Computed values

## cubic Rb2TeBr6
diffusion Monte Carlo on cohesion (with LDA's fixed nodes) results
cohesive energy E_coh from diffusion quantum Monte Carlo: 2.50 eV/atom

## hexagonal lithium scandium niobium carbide (LiSc2NbC2) (space group No. 194), compare: elements
DFT (PBEsol) results
PBEsol equilibrium volume: 15.79 Å³/atom
PBEsol formation energy: -0.514 eV/atom

## Nb2RuB2 (space group P4/mnc)
DFT (r2SCAN) results
total magnetic moment per atom: 0.0 μB per atom

## Ba3MgSb2O9 (space group P63/mmc)
DFT (r2SCAN) results
formation energy: -2.5 eV/atom

## Th3SbN3F3 (space group R3m)
r2SCAN+rVV10 results
formation energy: -2.8 eV/atom

## Rb2KVCl5 (space group P4/mmm)
hybrid DFT (HSE06) results
calculated minimum direct band gap: 4.03 eV

## hexagonal lanthanum niobium antimonide (La3NbSb5) (space group No. 189), no spin
r2SCAN+rVV10 results
formation energy: -1.1 eV/atom

## tetragonal MnSO4 (space group No. 121), start: r²SCAN
spin-polarised G₀W₀@r2SCAN (with PBE+U's spin-orbit coupling added) results
QP gap Eg (G0W0/r2SCAN, with spin-orbit interaction): 7.43 eV
CBM exchange splitting Δex (G₀W₀/r²SCAN + SOC): 0.00 eV
r2SCAN+G0W0+SOC separation between the conduction band edge and the lowest unoccupied d state: 0.27 eV

## tetragonal calcium magnesium cobalt hydride (CaMgCoH5) (space group No. 129)
evGW0 from PBE results
minimum direct band gap (evGW0): 1.59 eV

## tetragonal TiSiSb (space group No. 129)
DFT (PBE) results
compression modulus: 110 GPa

## trigonal Ca-Ga-Sn compound CaGaSn (space group No. 156)
r2SCAN+rVV10 results
formation energy: -0.5 eV/atom

## monoclinic lutetium tantalum oxide (Lu4Ta2O11) (space group No. 5)
DFT (PBE) results
calculated VBM–CBM gap: 3.5 eV

## LiGeSi (space group P63mc)
a learned potential, on a structure that the potential relaxed and DFT didn't results
mean atomic volume of the structure optimised with a machine-learned potential and not with DFT: 15.98 Å³/atom
formation energy from a machine-learning potential on its own relaxed structure without DFT relaxation: -0.020 eV/atom
ML-potential decomposition energy (negative if stable, structure relaxed by the potential and not by DFT): 171 meV per atom

## Mn2Pd4ZnGa (space group Cmmm)
DFT (PBE) results
density: 9.46 g/cc
E_compound − E_competing phases: 27 meV per atom
crystal binding energy relative to isolated atoms: 3.72 eV/atom
density of states at the Fermi energy: 0.31 per eV per atom

## RbSbF6 (space group Fm-3m)
DFT (PBE) results
average volume per atom: 27 Å³/atom

## cubic potassium neptunium oxide (KNpO3) (space group No. 221)
DFT (r2SCAN) results
total magnetic moment per atom: 0.0 μB per atom

## tetragonal lithium copper aluminum phosphide (Li2CuAlP2) (space group No. 115)
DFT (r2SCAN) results
density: 3.11 g/cc
E_compound − E_competing phases: 45 meV per atom
crystal binding energy relative to isolated atoms: 3.54 eV/atom

## tetragonal yttrium manganese silicide (YMnSi) (space group No. 139)
DFT (r2SCAN) results
density: 4.89 g/cc
crystal binding energy relative to isolated atoms: 4.63 eV/atom
density of states at the Fermi energy: 0.615 per eV per atom

## cubic Cd3Te2Cl2 (space group No. 199)
r2SCAN+rVV10 results
density: 5.55 g/cc
E_compound − E_competing phases: 73 meV per atom
crystal binding energy relative to isolated atoms: 2.49 eV/atom

## orthorhombic Gd-Zn-Al compound Gd6ZnAl3 (space group No. 35)
DFT (PBE) results
formation energy: -0.3 eV/atom

## monoclinic thorium hafnium telluride (ThHfTe5) (space group No. 11)
r2SCAN+rVV10 results
density: 7.35 g/cc
crystal binding energy relative to isolated atoms: 4.70 eV/atom

## rhombohedral Co-Zn-Ga compound CoZnGa3 (space group No. 166)
DFT (r2SCAN) results
average volume per atom: 17 Å³/atom

## tetragonal Cs2AgICl6 (space group No. 139)
r2SCAN+rVV10 results
formation energy: -1.3 eV/atom

## rhombohedral ordered ReAs0.25P0.75 (space group No. 146)
DFT (r2SCAN) results
compression modulus: 197 GPa

## rhombohedral BaAcScHfO6 (space group No. 146)
hybrid DFT (HSE06) results
average volume per atom: 14 Å³/atom

## orthorhombic samarium magnesium scandium oxide (SmMgScO4) (space group No. 62)
DFT (r2SCAN) results
remark: 4f moments left out
total magnetic moment per atom: 0.0 μB per atom

## hexagonal La-In compound LaIn2 (space group No. 191)
DFT (r2SCAN) results
formation energy: -0.7 eV/atom

## Cs3TlPb4 (space group Cmcm)
r2SCAN with spin-orbit coupling results
r²SCAN spin-splitting energy ΔE at the VBM: 0.000 meV
r2SCAN-calculated Rashba SOC parameter α of the VB edge: 0.00 eV Å
CBM spin splitting (r2SCAN): 0.000 meV
Rashba parameter at the conduction band minimum (r2SCAN): 0.00 eV Å
valley splitting energy at the top of the valence band with the r2SCAN meta-GGA: 0.000 meV

## Ca2NiOsO6 (space group P21/c)
DFT (PBE) results
calculated VBM–CBM gap: 0.0 eV
lab value: band gap 0.33 eV (polycrystal, transport gap from activated four-probe dc conductivity)

## RbBaNb2S6 (space group P-3m1)
hybrid DFT (HSE06) results
calculated VBM–CBM gap: 0.3 eV

## rhombohedral manganese bromide (MnBr3) (space group No. 167)
r2SCAN+rVV10 results
maximum local magnetic moment: 3.92 μB
μ_0M_s: 0.46 T
magnitude of the spin polarization at the Fermi level: 100 %
energy advantage of parallel spin alignment over the best alternative arrangement: 25.4 meV per magnetic atom

## cubic barium platinum germanide (BaPtGe) (space group No. 198)
DFT (r2SCAN) results
average volume per atom: 26 Å³/atom
lab value: volume 25.59 Å³/atom (diffraction)